DFT results

Within DFT (r2SCAN), InMgBa2Si2 in Pmm2, #25 is found to have a cell volume per atom of 30.8 Å³ per atom.
Within DFT (PBE), PdIr in P4/mmm, #123 is found to have a cell volume per atom of 14.8 Å³ per atom.
Within PET-OMat-S (machine-learned potential), Mg3La3TlGa2 in P-6 is found to have a cell volume per atom of 26.8 Å³ per atom.
Within DFT (PBE), Y2SSe2 in P-6m2, #187 is found to have a cell volume per atom of 29.9 Å³ per atom.
Within DFT (PBEsol), Ga2BiScO6 in R3, #146 is found to have a cell volume per atom of 11.3 Å³ per atom.
Mg2ZnCl6 in C2/m was studied in PBE+D3(BJ), where its cell volume per atom equals 21.7 Å³ per atom.
AlGa3P3As in Cm, #8 was studied in DFT (PBE), where its cell volume per atom equals 21.5 Å³ per atom.
Within MACE-MPA-0 (machine-learned potential), Ga2NP in Pmn2_1, #31 is found to have a cell volume per atom of 16.0 Å³ per atom.
Within rigid-ion Morse (force field), TiZrSrBaO6 in Pmmm, #47 is found to have a cell volume per atom of 13.5 Å³ per atom.
Within PET-MAD-S 1.6 (machine-learned potential), CuMgAs in P4/nmm, #129 is found to have a cell volume per atom of 16.3 Å³ per atom. As measured, it has a volume of 16.31 Å³/atom (diffraction).
NbLi3Te4 in P-43m, #215 was studied in PBE+D2, where its cell volume per atom equals 32.7 Å³ per atom.
Within WC, Sn2Cu2AgAu2Pd in Pm, #6 is found to have a cell volume per atom of 16.8 Å³ per atom.